Computed values

compound	symmetry	case	experimental value	theory	remark	result
ErVO₄	No. 119	with the lattice vectors of ErNbO₄	-	DFT-PBE	-	spin polarization near the Fermi level -97.37 %; maximum local spin moment 2.837 μB
VHfS₂Se₂	-	two-dimensional crystal	-	DFT-PBE	-	spin polarization near the Fermi level 83.09 %; maximum local spin moment 1.167 μB
Sr₂TiRuO₆	No. 123	-	-	vdW-DF-cx	doubtful	spin polarization near the Fermi level 11.75 %; maximum local spin moment 0.200 μB
MnGaGe	P4/nmm	-	-	DFT-PBE	doubtful	spin polarization near the Fermi level -26.47 %
CePtSi2	Cmcm	+0.5% biaxial strain in the (100) plane	CePtSi2 (Cmcm): ordered moment 0.45 μB (for Ce, averaged over a spin-density wave, at 0.3 K, by neutron diffraction, on a polycrystal)	DFT-PBE	-	spin polarization near the Fermi level 56.22 %; maximum local spin moment 0.363 μB; elastic strain energy 0.658 meV atom⁻¹; mean in-plane stress σ∥ (positive = tensile) 1.099 GPa
HfFe₂	No. 227	-	-	DFT-PBEsol	-	spin polarization near the Fermi level -4.52 %; maximum local spin moment 1.719 μB
TiPbCSn	No. 156	at p = 4 GPa	-	DFT-PBEsol	doubtful	spin polarization near the Fermi level 2.82 %; maximum local spin moment 0.544 μB
Fe₂Co₃Ag₃	No. 99	-	-	DFT-PBEsol	doubtful	spin polarization near the Fermi level -55.00 %
Mn₃Ga	No. 223	-	Mn3Ga (I4/mmm): ordered moment 2 μB (powder, for Mn, neutron diffraction)	DFT-r2SCAN	not the ground state	spin polarization near the Fermi level 68.33 %; maximum local spin moment 1.477 μB
NaLiNi2O4	C2/m	+2% biaxial strain in the (001) plane	-	DFT-PBE	-	spin polarization near the Fermi level 99.35 %; maximum local spin moment 0.738 μB; elastic strain energy 5.205 meV atom⁻¹; mean in-plane stress σ∥ (positive = tensile) 3.962 GPa
Ti₃VO₆	No. 146	ε_[112̄0] = +0.75%, uniaxial	-	DFT-PBEsol	doubtful: the average over energy may be far from the value at the Fermi level itself, and can even change the other way	spin polarization near the Fermi level -41.99 %
spinel MnNi₂O₄	-	-	-	DFT-PBE	not the ground state	spin polarization near the Fermi level 73.74 %; maximum local spin moment 3.607 μB
K₂ReF₄Cl₂	No. 123	at p = 4.5 GPa	-	DFT-PBE	-	spin polarization near the Fermi level -8.00 %; maximum local spin moment 2.175 μB
Li₂FeO₃	No. 12	under biaxial strain of +2% in the (001) plane	-	vdW-DF	doubtful: the average over energy may be far from the value at the Fermi level itself, and can even change the other way	spin polarization near the Fermi level -99.74 %
CrFeBSb	No. 31	-	-	DFT-PBE	-	spin polarization near the Fermi level 3.12 %; maximum local spin moment 2.143 μB
cubic BaRuO₃	-	ε_[111] = +2%, uniaxial	-	DFT-PBE	-	spin polarization near the Fermi level -1.25 %
Cu₂ZnPbO₄	No. 164	-	-	DFT-PBEsol	-	spin polarization near the Fermi level -30.05 %; maximum local spin moment 0.193 μB
VGe3	Pm-3n	+1.5% uniaxial strain along [111]	-	DFT-PBEsol	doubtful	spin polarization near the Fermi level -39.88 %
MnFePdNi	No. 65	at p = 1.5 GPa	-	DFT (LDA)	-	spin polarization near the Fermi level -13.05 %; maximum local spin moment 2.460 μB
VSe₂	-	two-dimensional crystal	-	DFT-PBE	-	spin polarization near the Fermi level -10.08 %; average in-plane Young's modulus Y2D 67.20 N/m
HfNbV2O8	P2/m	-	-	revPBE	-	spin polarization near the Fermi level 92.28 %; maximum local spin moment 1.328 μB
antiperovskite Mn₃AlC	No. 221	with the lattice vectors of Mn₃ZnC	unstrained Mn3AlC (perovskite type, Pm-3m): ordered moment 1.25 μB (for Mn)	DFT-PBE	-	spin polarization near the Fermi level -38.66 %; maximum local spin moment 1.482 μB
Sr₂RuNbO₆	No. 123	-	-	DFT-PBE	doubtful	spin polarization near the Fermi level -40.83 %
MgCuZn₄O₆	No. 156	under biaxial strain of +3% in the (0001) plane	-	DFT-PBE	doubtful	spin polarization near the Fermi level -37.98 %
La₂MoN₂O₂	No. 187	at p = 1.5 GPa	-	WC	doubtful	spin polarization near the Fermi level -23.20 %
Hf2NbTiO8	P-42m	-0.75% biaxial strain in the (001) plane	-	DFT-PBEsol	doubtful	spin polarization near the Fermi level 53.89 %
Lu2MoN2O2	P-6m2	at 2.5 GPa	-	PBE+U	doubtful	spin polarization near the Fermi level -21.95 %
β-H₂CoO₂	-	under biaxial strain of +1.6% in the (0001) plane	-	r2SCAN+rVV10	-	spin polarization near the Fermi level -100 %; maximum local spin moment 2.707 μB; elastic strain energy 2.258 meV atom⁻¹; mean in-plane stress σ∥ (positive = tensile) 2.778 GPa
HfNb2VO8	Cmmm	+1.6% uniaxial strain along [001]	-	DFT-r2SCAN	-	spin polarization near the Fermi level 89.37 %; maximum local spin moment 1.895 μB
Fe₂W	No. 194	-	-	DFT-PBE	doubtful: the average over energy may be far from the value at the Fermi level itself, and can even change the other way	spin polarization near the Fermi level 6.97 %
Sr₂FeOsO₆	No. 123	P4/mmm ordered phase, 33% dissimilar pairs	-	DFT-PBEsol	-	spin polarization near the Fermi level -4.42 %
L10 FePt	-	under biaxial strain of -0.5% in the (001) plane	FePt (P4/mmm): ordered moment 2.8 μB (for Fe, by neutron diffraction, on a bulk sample)	DFT (LDA)	-	spin polarization near the Fermi level -10.41 %; maximum local spin moment 2.644 μB; elastic strain energy 0.830 meV atom⁻¹; mean in-plane stress σ∥ (positive = tensile) -1.997 GPa